C1 Hf4 N3 [Pm-3m], at 7.5 GPa | GGA-PBEsol (remark: doubtful) | G<sub>Hill</sub> 200.0 GPa | VRH Young's modulus 493.2 GPa | elastic stiffness c11 690.4 GPa | Voigt-Reuss-Hill Poisson ratio ν<sub>VRH</sub> 0.233 | speed of sound (longitudinal, polycrystalline) 6.385 km/s | transverse elastic wave velocity in the polycrystal 3.767 km/s
Al1 La1 O6 Sc1 Ti1 [R3] | SevenNet-l3i5 (machine-learned potential) | G<sub>Hill</sub> 64.60 GPa | VRH Young's modulus 170.9 GPa | elastic stiffness c11 278.9 GPa | elastic stiffness c12 141.5 GPa | elastic stiffness c13 98.25 GPa | elastic stiffness c33 228.3 GPa
Ag1 Au3 Sn4 [P2/m] | PET-OMat-S (machine-learned potential) | G<sub>Hill</sub> 18.86 GPa | VRH Young's modulus 51.85 GPa
Ga4Te2SeS [P3m1] | PBE+D3(BJ) | G<sub>Hill</sub> 17.79 GPa | VRH Young's modulus 44.62 GPa | elastic stiffness c11 81.91 GPa | elastic stiffness c12 21.24 GPa | elastic stiffness c13 14.32 GPa
Cd1 Mg1 S4 Zn2 [P3m1] | MACE-MPA-0 (machine-learned potential) | G<sub>Hill</sub> 22.46 GPa | VRH Young's modulus 59.86 GPa | elastic stiffness c11 90.35 GPa | elastic stiffness c12 46.44 GPa | elastic stiffness c13 38.35 GPa | elastic stiffness c33 110.0 GPa
Ga1 Sc3 Si1 [Pm-3m] | GGA-PBE | G<sub>Hill</sub> 39.37 GPa | VRH Young's modulus 96.71 GPa | elastic stiffness c11 170.2 GPa | elastic stiffness c12 3.82 GPa | elastic stiffness c44 22.60 GPa | Voigt-Reuss-Hill Poisson ratio ν<sub>VRH</sub> 0.228
wurtzite cadmium(II) sulfide [P6<sub>3</sub>mc] | GGA-PBEsol | G<sub>Hill</sub> 17.34 GPa | VRH Young's modulus 47.54 GPa | Voigt-Reuss-Hill Poisson ratio ν<sub>VRH</sub> 0.371 | speed of sound (longitudinal, polycrystalline) 4.168 km/s | transverse elastic wave velocity in the polycrystal 1.890 km/s | Debye temperature from elastic constants 217.8 K [experimental value: shear modulus = 15 GPa (hexagonal, polycrystal, 293 K), Young's modulus = 42 GPa (hexagonal, 293 K, polycrystal average from single-crystal data), Poisson's ratio = 0.364 (isotropic average of measured elastic constants), longitudinal speed of sound = 4.5 km/s (single crystal, 300 K, piezoelectrically active mode), transverse speed of sound = 1800 m/s (hexagonal, class 6mm, piezoelectrically stiffened shear mode v4D), Debye temperature = 219 K]
Cs1 H6 Mn1 Rb1 [F-43m], keeping the CsKMnH<sub>6</sub> lattice | GGA-PBEsol | G<sub>Hill</sub> 6.25 GPa | VRH Young's modulus 16.66 GPa | elastic stiffness c11 25.01 GPa | elastic stiffness c12 12.26 GPa | elastic stiffness c44 6.18 GPa | largest single-site spin moment (m<sub>max</sub>) 3.063 μ_B
chalcopyrite copper gallium telluride, keeping the CuAlTe<sub>2</sub> lattice | PET-OMAD-S (machine-learned potential) | G<sub>Hill</sub> 22.44 GPa | VRH Young's modulus 58.95 GPa | elastic stiffness c11 71.09 GPa | elastic stiffness c12 43.56 GPa | elastic stiffness c13 43.50 GPa | elastic stiffness c33 70.59 GPa [experimental value: unstrained CuGaTe2 (chalcopyrite, I-42d): Young's modulus = 60.4 GPa (ultrasound)]
Fe1 Li2 P2 Te6 [P312] | PET-OMat-S (machine-learned potential) | G<sub>Hill</sub> 12.44 GPa | VRH Young's modulus 31.70 GPa | elastic stiffness c11 65.93 GPa | elastic stiffness c12 19.55 GPa | elastic stiffness c13 6.69 GPa | elastic stiffness c33 31.38 GPa
ordered In<sub>0.25</sub>Ga<sub>0.75</sub>Te [P3m1] | PET-OMat-S+D3(BJ) (machine-learned potential) | G<sub>Hill</sub> 16.25 GPa | VRH Young's modulus 40.74 GPa | elastic stiffness c11 65.37 GPa | elastic stiffness c12 21.40 GPa | elastic stiffness c13 12.12 GPa | elastic stiffness c33 37.75 GPa
PbSnS2 [P4/mmm], on the lattice of PbSnSe2 | DFT-LDA (remark: doubtful) | G<sub>Hill</sub> 30.63 GPa | VRH Young's modulus 73.74 GPa | elastic stiffness c11 79.94 GPa | elastic stiffness c12 32.87 GPa | elastic stiffness c13 11.26 GPa | elastic stiffness c33 102.8 GPa
La2 P2 Te1 Zn1 [P-6m2] | PET-OMat-S (machine-learned potential) | G<sub>Hill</sub> 5.86 GPa | VRH Young's modulus 16.85 GPa | elastic stiffness c11 63.42 GPa | elastic stiffness c12 33.17 GPa | elastic stiffness c13 34.38 GPa | elastic stiffness c33 82.70 GPa
Co1 Ni2 Pd2 [R3m] | PET-OMat-S (machine-learned potential) | G<sub>Hill</sub> 76.27 GPa | VRH Young's modulus 200.7 GPa | elastic stiffness c11 302.1 GPa | elastic stiffness c12 132.9 GPa | elastic stiffness c13 109.0 GPa | elastic stiffness c33 325.2 GPa
Ge4 Pd1 Pt3 [Pm] | PET-OMat-S (machine-learned potential) | G<sub>Hill</sub> 45.64 GPa | VRH Young's modulus 123.3 GPa | Voigt-Reuss-Hill Poisson ratio ν<sub>VRH</sub> 0.350 | speed of sound (longitudinal, polycrystalline) 4.042 km/s | transverse elastic wave velocity in the polycrystal 1.939 km/s | Debye temperature from elastic constants 253.5 K
As3 Cl3 Pb2 Sr2 [Cm] | MACE-MPA-0 (machine-learned potential) | G<sub>Hill</sub> 9.16 GPa | VRH Young's modulus 24.20 GPa
As1 B1 In2 P2 [I-4m2] | MACE-MPA-0 (machine-learned potential) | G<sub>Hill</sub> 16.48 GPa | VRH Young's modulus 45.79 GPa | elastic stiffness c11 94.95 GPa | elastic stiffness c12 36.15 GPa | elastic stiffness c13 68.12 GPa | elastic stiffness c33 119.4 GPa
Ag4 Hg1 Rh2 Si1 [R3m] | PET-OMAD-S (machine-learned potential) | G<sub>Hill</sub> 22.38 GPa | VRH Young's modulus 63.83 GPa | elastic stiffness c11 200.9 GPa | elastic stiffness c12 154.7 GPa | elastic stiffness c13 94.00 GPa | elastic stiffness c33 214.6 GPa
Ga1 N2 Y1 [P-4m2] | SevenNet-0 (machine-learned potential) | G<sub>Hill</sub> 34.65 GPa | VRH Young's modulus 94.15 GPa | elastic stiffness c11 181.8 GPa | elastic stiffness c12 64.03 GPa | elastic stiffness c13 95.17 GPa | elastic stiffness c33 130.8 GPa
CuAu-I ordered InGaAs2 [P-4m2] | GGA-PBE (remark: doubtful) | G<sub>Hill</sub> 29.01 GPa | VRH Young's modulus 74.06 GPa | Voigt-Reuss-Hill Poisson ratio ν<sub>VRH</sub> 0.276 | hardness (Vickers, empirical estimate) 4.381 GPa | speed of sound (longitudinal, polycrystalline) 4.243 km/s | transverse elastic wave velocity in the polycrystal 2.359 km/s
Na1 Ni4 Sb12 [Im-3] | PET-OMat-S (machine-learned potential) | G<sub>Hill</sub> 29.55 GPa | VRH Young's modulus 78.34 GPa | elastic stiffness c11 131.1 GPa | elastic stiffness c12 46.60 GPa | elastic stiffness c44 23.19 GPa | Voigt-Reuss-Hill Poisson ratio ν<sub>VRH</sub> 0.325
wurtzite magnesia [P6<sub>3</sub>mc] | MACE-MPA-0 (machine-learned potential) | G<sub>Hill</sub> 49.90 GPa | VRH Young's modulus 131.5 GPa | elastic stiffness c11 204.2 GPa | elastic stiffness c12 101.5 GPa | elastic stiffness c13 88.66 GPa | elastic stiffness c33 141.2 GPa [experimental value: MgO (Fm-3m): Young's modulus = 310 GPa (ceramic, 298 K); MgO (periclase, Fm-3m): shear modulus = 130 GPa (298 K)]
ordered InSb<sub>0.5</sub>P<sub>0.5</sub> [P-4m2] | WC (remark: doubtful) | G<sub>Hill</sub> 22.20 GPa | VRH Young's modulus 58.31 GPa | elastic stiffness c11 83.45 GPa | elastic stiffness c12 32.05 GPa | elastic stiffness c13 40.76 GPa | elastic stiffness c33 74.40 GPa
K2 S6 W1 Zr1 [P4/mmm] | PET-MAD-S 1.6 (machine-learned potential) | G<sub>Hill</sub> 41.39 GPa | VRH Young's modulus 105.7 GPa | elastic stiffness c11 175.3 GPa | elastic stiffness c12 36.64 GPa | elastic stiffness c13 31.38 GPa | elastic stiffness c33 160.7 GPa
hcp Ru [P63/mmc] | PET-OMAD-S (machine-learned potential) | G<sub>Hill</sub> 191.7 GPa | VRH Young's modulus 480.9 GPa | elastic stiffness c11 583.2 GPa | elastic stiffness c12 177.1 GPa | elastic stiffness c13 194.7 GPa | elastic stiffness c33 635.9 GPa [experimental value: shear modulus = 172 GPa, Young's modulus = 412 GPa, C11 = 563 GPa (hexagonal, single crystal, 298 K), C12 = 187.4 GPa (hexagonal, single crystal, 293 K, ultrasonic), C13 = 168.2 GPa (hcp, single crystal, 298 K), C33 = 640.5 GPa]
Co2GeS2Se [P21] | PET-OMat-S (machine-learned potential) | G<sub>Hill</sub> 84.03 GPa | VRH Young's modulus 206.8 GPa
N6 Nb4 Ta1 Zr1 [C2/m] | PET-OMat-S (machine-learned potential) | G<sub>Hill</sub> 101.8 GPa | VRH Young's modulus 271.8 GPa | Voigt-Reuss-Hill Poisson ratio ν<sub>VRH</sub> 0.336 | speed of sound (longitudinal, polycrystalline) 6.769 km/s | transverse elastic wave velocity in the polycrystal 3.365 km/s | Debye temperature from elastic constants 502.4 K
Al2 C3 Nb5 [R-3m] | PET-OMAD-S (machine-learned potential) | G<sub>Hill</sub> 110.8 GPa | VRH Young's modulus 273.6 GPa | elastic stiffness c11 299.2 GPa | elastic stiffness c12 87.24 GPa | elastic stiffness c13 119.9 GPa | elastic stiffness c33 300.6 GPa
Co5 Mg3 O8 [Pm] | SevenNet-0 (machine-learned potential) (remark: not the ground state) | G<sub>Hill</sub> 28.62 GPa | VRH Young's modulus 79.16 GPa | Voigt-Reuss-Hill Poisson ratio ν<sub>VRH</sub> 0.383 | speed of sound (longitudinal, polycrystalline) 6.002 km/s | transverse elastic wave velocity in the polycrystal 2.614 km/s | Debye temperature from elastic constants 381.0 K
As1 Hf1 P1 V1 [Imm2] | PET-OMat-S (machine-learned potential) | G<sub>Hill</sub> 66.91 GPa | VRH Young's modulus 172.2 GPa | Voigt-Reuss-Hill Poisson ratio ν<sub>VRH</sub> 0.287 | speed of sound (longitudinal, polycrystalline) 5.188 km/s | transverse elastic wave velocity in the polycrystal 2.834 km/s | Debye temperature from elastic constants 368.1 K
Al1 Cu2 In1 O4 [P-3m1] | PBE+U+D3(BJ) | G<sub>Hill</sub> 41.46 GPa | VRH Young's modulus 113.1 GPa | elastic stiffness c11 193.6 GPa | elastic stiffness c12 81.27 GPa | elastic stiffness c13 87.99 GPa
C2 Nb1 Si1 [P3m1] | MACE-MPA-0 (machine-learned potential) | G<sub>Hill</sub> 46.45 GPa | VRH Young's modulus 125.2 GPa | elastic stiffness c11 237.5 GPa | elastic stiffness c12 103.2 GPa | elastic stiffness c13 111.9 GPa | elastic stiffness c33 141.5 GPa